Formula & Space group & System & Theory & Calculated band gap [eV] & lab value \\
\hline
1T-tin(IV) selenide & P-3m1 & 2D sheet, 1-layer slab & HSE06@PBE & 1.37 & SnSe2 (P-3m1): band gap 1.0 eV (n-type) \\
zinc telluride & - & (10-10) surface slab, around 11 Å in thickness & GGA-PBE & 1.74 & - \\
monoclinic lithium sodium carbonate & C2/m & - & GGA-PBEsol & 4.28 & - \\
platinum digermanide & - & (100) surface slab, around 12 Å in thickness & GGA-PBE & 0.00 & - \\
AlIn3N4 & P-43m & - & GGA-PBEsol & 0.48 & - \\
(100) layered perovskite KLaTiO₄ surface & - & 5.7 Å thick layer & HSE & 3.85 & bulk KLaTiO4 (P4/nmm): band gap 4.09 eV (powder) \\
ordered WSe₁.₅Te₀.₅ & - & 2D sheet & HSE06@PBE & 1.85 & - \\
(11-20) rhombohedral ordered Ga₀.₆Al₀.₄As surface & R3m & 8.1 Å thick layer & GGA-PBE & 1.08 & Ga0.6Al0.4As (alloy, F-43m): band gap 1.92 eV (film, 296 K, band-edge photoluminescence peak energy, composition by AES) \\
InGa4Al3Sb8 & Pm & - & r2SCAN+D3(BJ) & 0.58 & - \\
(100) tetragonal ordered Ba₀.₅Sr₀.₅Si₂ surface & I-4m2 & 9.0 Å thick layer & GGA-PBEsol & 0.00 & - \\
(11-20) hexagonal Nb₂CP surface & P6₃/mmc & 8.2 Å thick layer & DFT-LDA & 0.00 & - \\
rhombohedral ordered AlAs₀.₅Sb₀.₅ & R3m & - & HSE & 1.12 & - \\
(100) B19 WIr surface & - & 8.9 Å thick layer & WC & 0.00 & - \\
(11-20) trigonal ordered Hg₀.₅Zn₀.₅S surface & P3m1 & 7.9 Å thick layer & HSEsol & 2.48 & - \\
CdZnTe2 & Pmn21 & (100) surface, 9.0 Å film & r²SCAN & 2.27 & - \\
trigonal titanium(IV) sulfide & P-3m1 & 2D sheet, N = 4 layers & LDA (VWN) & 0.00 & TiS2 (P-3m1): band gap 1.0 eV (film, 1 layer, ARPES) \\